triclinic AlGaIn2Sb2As2 (No. 1), superlattice with 2/2 periodicity; PET-OMat-S (machine-learned potential); mean atomic volume: 29.8 Å³ per atom
monoclinic SnHf2SiO8 (No. 7), superlattice with 2/2 periodicity; PBE; me*: 0.45 m₀
hexagonal ordered CdTe0.5Se0.5 (No. 186); r2SCAN; formation enthalpy: -0.64 eV per atom
VS2 (vanadium(IV) sulfide), free-standing 2D crystal, parallel-stacked bilayer with S in the hollow position; PBE+D3(BJ); work function φ: 5.94 eV
BiSnSbS4, free-standing 2D crystal; PBE0@PBE (remark: doubtful); CBM depth below vacuum: 4.75 eV
monoclinic Ni2Co2Si3Ge (No. 6); PBEsol (remark: doubtful: it includes the strain energy of another functional's geometry); formation enthalpy: -0.53 eV per atom
monoclinic SnPdAgCu (No. 6), superlattice with 1/1 periodicity; PBEsol; density of states N(E) averaged over approximately EF ± 0.4 eV: 0.353 states/eV per atom
ordered In0.5Ga0.5Se, free-standing 2D crystal, bilayer, 180° twist, Se on top of In; PBE+D3(BJ) (remark: doubtful); VBM depth below vacuum: 5.76 eV
orthorhombic SnIn3Pd2Au2 (No. 25); PBEsol (remark: doubtful: it includes the strain energy of another functional's geometry); formation enthalpy: -0.33 eV per atom
Na2GaAlO4 (P-3m1); PBE; mean atomic volume: 12.1 Å³ per atom
cubic antiperovskite Sr3GeO; PBEsol; mean atomic volume: 25.0 Å³ per atom; vs experimental value: Sr3GeO (Pnma): volume = 25.73 Å³/atom (diffraction)
trigonal Sn2Pd2Ni2AuAg (No. 156), superlattice with 1/1 periodicity; MS2; calculated VBM–CBM gap: 0.00 eV
orthorhombic Mo2TiZrN4 (No. 25), superlattice with 1/1 periodicity; LDA; mean atomic volume: 10.0 Å³ per atom
hexagonal MoWSe2S2 (No. 187), superlattice with 2/2 periodicity; rev-vdW-DF2; calculated VBM–CBM gap: 0.63 eV; vs experimental value: MoWSe2S2 (alloy, P63/mmc): optical gap = 1.74 eV (nanostructure, UV-Vis absorbance)
GeSb2Se4, free-standing 2D crystal; HSEsol (remark: doubtful); CBM depth below vacuum: 4.79 eV
rhombohedral Pb2La3Ca3 (No. 166), superlattice with 2/2 periodicity; r2SCAN; density of states N(E) averaged over approximately EF ± 0.4 eV: 0.764 states/eV per atom
Bi2Te3 (bismuth(III) telluride), free-standing 2D crystal, untwisted bilayer, Te over a subsurface Te site of the other layer; RPBE+D3; CBM depth below vacuum: 3.69 eV
SnSSe, free-standing 2D crystal, bilayer, parallel stacking, Se over S; PBEsol+D3; calculated VBM–CBM gap: 0.57 eV
monoclinic W4S4Se3Te (No. 6); PET-OMAD-S+D3(BJ) (machine-learned potential); mean atomic volume: 18.2 Å³ per atom
monoclinic SnGeSeTe (No. 6); HSE06@PBE; calculated VBM–CBM gap: 0.81 eV
hexagonal ScLiSe2 (No. 187); PBEsol; directionally averaged hole effective mass (harmonic mean): 0.579 m₀
trigonal InCuNi (No. 156); RPBE; density of states N(E) averaged over approximately EF ± 0.4 eV: 0.623 states/eV per atom
WSeTe, free-standing 2D crystal, parallel-stacked bilayer with Te in the hollow position; HSE06; calculated Eg^dir: 1.434 eV
rhombohedral NbTaLiNaO6 (No. 146), superlattice with 1/1 periodicity; PBE0@PBE; calculated VBM–CBM gap: 5.87 eV
Co4AgAuZn2 (P21/m), 2 + 2 superlattice; PET-OMat-S (machine-learned potential); bulk modulus: 136 GPa
rhombohedral PbSnPt3TeS (No. 160), superlattice with 2/2 periodicity; PBE; calculated VBM–CBM gap: 0.00 eV
VPO3, sheet; r²SCAN+rVV10 (remark: doubtful: a missing or small moment may come from starting with too little spin, or none); VBM depth below vacuum: 5.27 eV
ZrSeTe, sheet, two layers, parallel, Se over Se; PBEsol; density of states N(E) averaged over approximately EF ± 0.2 eV: 0.262 states/eV per atom
hexagonal WSiC2 (No. 186); PBEsol; formation enthalpy: 0.30 eV per atom
WO2, sheet; r2SCAN; VBM depth below vacuum: 6.66 eV
low-cristobalite aluminum orthophosphate (No. 20); PBE; me*: 0.52 m₀
WS2 (tungsten disulphide), free-standing 2D crystal, bilayer, 180° twist, S on top of W; LDA; VBM depth below vacuum: 5.50 eV